DFT results

r²SCAN predicts that Ba7Ca8AgO16 [Pm] has an atomic volume of 17.4 Å³ per atom.
HSE06 predicts that Ga$_{23}$Si$_{2}$As$_{12}$P$_{11}$ [Cm] has an atomic volume of 21.6 Å³ per atom.
r²SCAN+rVV10 predicts that Hg$_{2}$Al$_{4}$SnSiAs$_{8}$ [C2] has a net magnetization of 0.00 μ_B/atom.
the study of doping limits (r²SCAN, against HSE06's band edges) gives Li6Mg6In6Te17Se [P1] an n-type dopability limit below the conduction-band minimum (CBM) of 0.89 eV, a p-type doping limit above the VBM of 0.75 eV and a lower of the n-type and p-type doping limits of 0.75 eV.
r²SCAN gives CsB2C4N [Amm2] an enthalpy of formation of -0.44 eV atom⁻¹.
r²SCAN gives a neutral oxygen vacancy in cubic pyrochlore Y$_{2}$Ge$_{2}$O$_{7}$ a vacancy-induced change in total magnetic moment of 0.00 μ_B.
DD-r²SCANH with spin-orbit coupling gives RbNaTlGaF6 [F-43m] a difference between the lowest direct and fundamental band gaps (E$_{dir}$ − E$_{g}$) in DD-r2SCANH of 0.06 eV.
HSE06 predicts that NaSi$_{6}$N$_{4}$ [Cc] has a calculated electronic band gap of 1.52 eV.
HSE06 predicts that Sr5O2(AsO4)2 [P4212] has a calculated direct gap E$_{g}$^dir of 3.79 eV, a density ρ of 4.31 g/cm^3 and a ΔE vs. competing phases of 103 meV/atom.
r²SCAN+rVV10 gives CaIn2S4 [Fddd] a density ρ of 3.91 g/cm^3, a ΔE vs. competing phases of 32 meV/atom and a cohesive energy of 4.06 eV atom⁻¹. In the lab, CaIn2S4 (spinel, Fd-3m) shows a density of 4.1 g/cm³.
band alignment in G0W0 (on r²SCAN's bands) predicts that a (100)-oriented surface of LiGeSeS [P2$_{1}$/c] (against: water) has a G0W0 ionization potential of 6.16 eV, an E$_{vac}$ − E$_{CBM}$ (G_0W_0) of 3.15 eV, a G0W0 driving force for photocatalytic hydrogen evolution at pH 7 of 0.87 eV, a hole driving force for water oxidation (G0W0, pH 7) of 0.90 eV and a limiting driving force for water splitting at pH 7 on the most stable surface (G0W0) of 0.87 eV.
HSE06 predicts that lithium indium oxide (LiInO$_{2}$) [R$\bar{3}$m] has a calculated direct gap E$_{g}$^dir of 4.10 eV and a calculated band gap with SOC of 3.98 eV. Experimentally, LiInO2 (tetragonal, I41/amd) has a band gap of 4.0 eV (powder, UV-vis diffuse reflectance).
r²SCAN+rVV10 predicts that Ba$_{12}$MoZnSn$_{3}$P$_{11}$ [P1] has a density ρ of 4.76 g/cm^3, a ΔE vs. competing phases of 163 meV/atom and a cohesive energy of 3.94 eV atom⁻¹.
HSE06 predicts that ZnSeO4 [I-4] has an enthalpy of formation of -0.97 eV atom⁻¹. As measured, ZnSeO4 (phase not stated) has a formation enthalpy of -674 kJ/mol.
r²SCAN+rVV10 gives Y2Bi4O8Te [P4/mmm] a shear modulus G of 32 GPa and a Young's modulus (Y) of 83 GPa.
r²SCAN predicts that zinc aluminum tin arsenide (ZnAl$_{3}$SnAs$_{5}$) [C222] has an enthalpy of formation of -0.44 eV atom⁻¹.
r²SCAN+U predicts that aluminum vanadium oxide (AlVO$_{3}$) [R$\bar{3}$] has an incompressibility of 239 GPa.
r²SCAN+rVV10 predicts that barium iron sulfide (Ba$_{2}$FeS$_{4}$) [P2$_{1}$/m] has a shear modulus G of 19 GPa and a Young's modulus (Y) of 51 GPa.
the study of adsorption in HSE06 (starting from r²SCAN's structures) gives a (0001)-oriented surface of Mn$_{13}$Ge$_{2}$I$_{24}$ [P$\bar{3}$1c] (slab: large) a HSE06-calculated hydrogen adsorption energy ΔE_H of -0.34 eV.
r²SCAN gives Al$_{3}$HS$_{4}$ [C2] an enthalpy of formation of -0.94 eV atom⁻¹.
r²SCAN predicts that a (001)-oriented surface of scandium palladium tin silicide (Sc$_{7}$Pd$_{40}$Sn$_{8}$Si) [I4/mmm] has a work function of 4.69 eV.
r²SCAN+rVV10 predicts that potassium bismuth indium sulfide (K$_{2}$BiInS$_{4}$) [P2/c] has an atomic volume of 25.3 Å³ per atom.
HSE06+D3 gives WO$_{2}$(SO$_{4}$) [P2$_{1}$/c] a net magnetization of 0.00 μ_B/atom.
r²SCAN predicts that rubidium zirconium titanium oxide (Rb$_{2}$ZrTi$_{2}$O$_{7}$) [P2$_{1}$/m] has a density ρ of 4.38 g/cm^3, a ΔE vs. competing phases of 51 meV/atom and a cohesive energy of 6.10 eV atom⁻¹.
r²SCAN predicts that a (100)-oriented surface of Ca$_{3}$Nb$_{4}$O$_{12}$Cl$_{2}$ [C2/c] has a surface formation energy of 0.11 J/m².
r²SCAN predicts that nickel gallium germanide (Ni$_{3}$Ga$_{3}$Ge$_{2}$) [R$\bar{3}$m] has an enthalpy of formation of -0.31 eV atom⁻¹.
r²SCAN gives yttrium osmium beryllium silicide (Y$_{2}$Os$_{3}$BeSi$_{4}$) [P$\bar{4}$m2] a density ρ of 8.88 g/cm^3, a ΔE vs. competing phases of 76 meV/atom, a cohesive energy of 6.17 eV atom⁻¹ and a D(E$_{F}$) of 0.55 per eV per atom.
r²SCAN gives V11S21 [R-3] a density ρ of 3.46 g/cm^3, a ΔE vs. competing phases of 31 meV/atom and a cohesive energy of 4.59 eV atom⁻¹.
r²SCAN+rVV10 predicts that bismuth arsenide (BiAs) [R$\bar{3}$c] has a net magnetization of 0.00 μ_B/atom.
HSE06 gives Rb$_{2}$AgSbTe$_{4}$ [Fddd] a calculated electronic band gap of 0.06 eV.
r²SCAN predicts that a (100)-oriented surface of intermetallic CoCu$_{2}$Ga$_{7}$ [P4/mnc] (without spin polarization) has a work function of 4.40 eV.
r²SCAN predicts that SrCuAu [P63/mmc] has an enthalpy of formation of -0.49 eV atom⁻¹.